First-principles data

Formula; Space group; experiment; Method; V/N [A^3/atom]
Mg2Cu3Ag; R-3m; -; SevenNet-0 (machine-learned potential); 15.7
rock-salt ScS; Fm-3m; volume = 17.23 Å³/atom (diffraction); SCAN; 17.7
LiRhSc2; No. 225; -; SevenNet-0 (machine-learned potential); 17.8
Ba2SnTe4; No. 139; -; PET-OMAD-S (machine-learned potential); 38.9